Compound	Space group	System	Theory	Remark	Result	experiment
Al5P2AsSb2	R3m	-	HSE06	-	calculated smallest direct gap 1.224 eV	-
AlBN$_2$	Pmc2$_1$, orthorhombic	-3.6% biaxial strain in the (100) plane, other dimensions held	optPBE-vdW	-	energy relative to the unstrained cell 49.88 meV/atom; mean in-plane stress, positive in tension -28.61 GPa	-
Bi$_3$S$_3$O$_2$	I4/mmm, tetragonal	-	rVV10	-	lattice constant a 3.998 Å; lattice constant c 43.19 Å; density 7.264 g/cm³; mean distance to the nearest neighbour 2.445 Å	a = 3.967, c = 41.285 Å (diffraction)
nickel stannate (NiSnO$_3$)	R$\bar{3}$, rhombohedral	-1.5% uniaxial strain along [11-20]	rigid-ion Morse (force field)	-	energy relative to the unstrained cell 1.772 meV/atom; uniaxial stress, positive in tension -3.366 GPa	-
MgScAu2	Fm-3m	-	PBEsol	-	volume 18 Å³/atom	-
Hg$_3$S$_2$Te	Imm2, orthorhombic	-	TPSS	-	calculated band gap 0.0 eV	-
lithium niobate-type magnesium metatitanate	-	-	revTPSS	doubtful: it includes the strain energy of another functional's geometry	formation energy -3.0 eV/atom	MgTiO3 (geikielite, R-3): formation enthalpy = -1572.6 kJ/mol (298.15 K)
Rb$_2$ZrCl$_2$Br$_4$	C2/m, monoclinic	-	PBEsol	doubtful	hole mass (harmonic mean over directions) 1.678 m_e	-
NiS$_6$F$_2$	C2/m, monoclinic	-	DD-r²SCANH+SOC	-	calculated smallest direct gap 3.307 eV	-
AgCuO2	Pmmm	-	PBEsol	-	electron-phonon coupling constant λ 0.655; electrons' mean free path at 300 K 3.426 nm	-
ScBiS3	R3c	+1.6% uniaxial strain along [1-100]	HSE06	-	calculated smallest direct gap 2.495 eV; energy relative to the unstrained cell 1.107 meV/atom; uniaxial stress, positive in tension 0.936 GPa	-
Pb4SSeTe2	Pmm2	-	PET-MAD-S 1.6 (machine-learned potential)	-	volume 32 Å³/atom	-
LaCr$_2$SiGeC	P4mm, tetragonal	-	HSE06	doubtful: the cell and its end members may not have kept one structure	energy of mixing from LaCr2Si2C and LaCr2Ge2C in the P4/mmm structure -85.19 meV/atom	-
Y$_3$Ag$_2$Al	P$\bar{3}$m1, trigonal	-	LDA	-	calculated band gap 0.0 eV	-
MgTiZnGa	Pmmm	-	r²SCAN+D3(BJ)-ATM	-	volume 16 Å³/atom	-
RuRh$_4$Ti$_5$	P4/mmm, tetragonal	-	optB88-vdW	-	volume 15 Å³/atom	-
4H-zinc sulphide	-	+2.4% uniaxial strain along [11-20], other dimensions held	HSE06	-	calculated band gap 3.3 eV	unstrained ZnS (4H, P63mc): band gap = 3.85 eV
VMoPt$_4$	Pmmm, orthorhombic	on the lattice of NbMoPt4	PBEsol	-	density of states within about 0.2 eV of the Fermi level 0.690 states/eV per atom	-
scandium(III) selenide (Sc$_2$Se$_3$)	Pnma, orthorhombic	+4.5% biaxial strain in the (001) plane	r2SCAN	-	volume 22 Å³/atom	-
Si$_3$C	R3m, rhombohedral	at 10 GPa	LDA	-	density of states within about 0.2 eV of the Fermi level 0.231 states/eV per atom; mean Fermi velocity 9.174 10⁵ m/s	-
ScZn$_2$	P6/mmm, hexagonal	-1% biaxial strain in the (0001) plane	HSE06	-	calculated band gap 0.0 eV	-
Mg3NiO4	Pm-3m	+3% uniaxial strain along [110], other dimensions held	PBEsol	-	calculated band gap 1.1 eV	-
Ba$_6$In$_4$AsP$_7$	P1, triclinic	-	r2SCAN	-	formation energy -1.0 eV/atom	-
Be$_4$SO$_3$	Amm2, orthorhombic	+2% biaxial strain in the (001) plane	PBEsol	-	lowest optical phonon at the zone centre (negative if imaginary) 136.7 cm⁻¹; mean electronic relative permittivity 3.909; long-wavelength refractive index (mean over directions) 1.977	-